First-principles data

Task: estimate the SevenNet-0 (machine-learned potential) result for AgO2Sb [C2/m].
Answer: heat of formation -0.86 eV atom⁻¹

Q: What does SevenNet-0 (machine-learned potential) give for AlBi2O6Ti [Fm-3m]?
A: The heat of formation is -2.01 eV atom⁻¹.

Task: estimate the PBE result for GeIrPdSi [Pmn2_1].
Answer: heat of formation -0.46 eV atom⁻¹

Task: estimate the rSCAN result for BP [P-6m2] (remark: doubtful: it includes the strain energy of another functional's geometry).
Answer: heat of formation 0.98 eV atom⁻¹
Experimentally, BP (cubic, F-43m) has a formation enthalpy of -115.5 kJ/mol (298 K).

Q: What does PBEsol give for GeO4Ti [F-43m]?
A: The heat of formation is -2.37 eV atom⁻¹.

Task: estimate the PBE result for BaHfSe2 [R3m] (remark: doubtful: it includes the strain energy of another functional's geometry).
Answer: heat of formation -0.96 eV atom⁻¹

Task: estimate the MACE-MPA-0 (machine-learned potential) result for Ti2Sn3O10 [Cmmm].
Answer: heat of formation -2.34 eV atom⁻¹

Task: estimate the PBE+U result for Cu4GdMnPb [Pnma].
Answer: heat of formation -0.04 eV atom⁻¹

Task: estimate the PBEsol result for CrFeCoCu [F-43m].
Answer: heat of formation 0.34 eV atom⁻¹

Q: What does PBE give for NbO6Sr2Zr [P4/mmm]?
A: The heat of formation is -3.02 eV atom⁻¹.

Q: What does PBE give for AgZn [R-3m] (remark: doubtful: it includes the strain energy of another functional's geometry)?
A: The heat of formation is -0.01 eV atom⁻¹.
In the lab, AgZn (phase not stated) shows a formation enthalpy of -14.2 kJ/mol, or -0.0737 eV/atom (298 K).

Q: What does SevenNet-l3i5 (machine-learned potential) give for InAl5Sb2As4 [Pmm2]?
A: The heat of formation is -0.33 eV atom⁻¹.

Q: What does PBEsol give for O2PbSTi [P4/mmm]?
A: The heat of formation is -1.89 eV atom⁻¹.

Task: estimate the BLYP result for YPd2Si2 [I4/mmm] (remark: doubtful: it includes the strain energy of another functional's geometry).
Answer: heat of formation -0.74 eV atom⁻¹

Task: estimate the PBE result for TbCrB2 [Imma].
Answer: heat of formation -0.16 eV atom⁻¹

Task: estimate the TPSS result for Al2AsP [Ima2] (remark: doubtful: it includes the strain energy of another functional's geometry).
Answer: heat of formation -0.56 eV atom⁻¹

Q: What does LDA give for Ga2In5N7 [R3m] (remark: doubtful: it includes the strain energy of another functional's geometry)?
A: The heat of formation is -0.31 eV atom⁻¹.

Q: What does PET-OMAD-S+D3(BJ) (machine-learned potential) give for CuPt-ordered AsGa2P?
A: The heat of formation is -0.31 eV atom⁻¹.

Q: What does r²SCAN give for GeMo2NbSi5 [Cm]?
A: The heat of formation is -0.38 eV atom⁻¹.

Task: estimate the MACE-MPA-0 (machine-learned potential) result for GaAlO3 [R3m].
Answer: heat of formation -2.55 eV atom⁻¹

Q: What does MACE-MPA-0 (machine-learned potential) give for HfNZr [Pmn2_1]?
A: The heat of formation is -1.28 eV atom⁻¹.

Task: estimate the SevenNet-l3i5+D3(BJ) (machine-learned potential) result for AgBiO2 [P2_1/m].
Answer: heat of formation -0.81 eV atom⁻¹

Q: What does PBEsol give for O4TeZr [Cmmm]?
A: The heat of formation is -2.19 eV atom⁻¹.

Task: estimate the PBE result for CaLi5 [P6/mmm].
Answer: heat of formation 0.02 eV atom⁻¹

Q: What does PBE give for Li7Sn2 [Cmmm]?
A: The heat of formation is -0.38 eV atom⁻¹.
As measured, Li7Sn2 (Cmmm) has a formation enthalpy of -366 kJ/mol (taking Li₁₃Sn₅'s enthalpy from a CALPHAD assessment, at 298 K, from hydrogen sorption equilibria).

Task: estimate the SCAN result for HfN2Nb [P-6m2].
Answer: heat of formation -1.54 eV atom⁻¹

Task: estimate the PBE result for YGa2AlN4 [Pm] (remark: doubtful: it includes the strain energy of another functional's geometry).
Answer: heat of formation -0.80 eV atom⁻¹

Task: estimate the PBE result for CoLa2O6Sn [Fm-3m].
Answer: heat of formation -2.16 eV atom⁻¹

Task: estimate the WC result for Cu5Zn2O7 [C2/m] (remark: doubtful: it includes the strain energy of another functional's geometry).
Answer: heat of formation -0.88 eV atom⁻¹

Q: What does revPBE give for AlGa2InO6 [R3]?
A: The heat of formation is -1.84 eV atom⁻¹.

Q: What does PET-MAD-S 1.6 (machine-learned potential) give for Ga2SbCl [R-3m]?
A: The heat of formation is -0.18 eV atom⁻¹.

Task: estimate the PBE result for Ge3SiW2 [Amm2].
Answer: heat of formation -0.02 eV atom⁻¹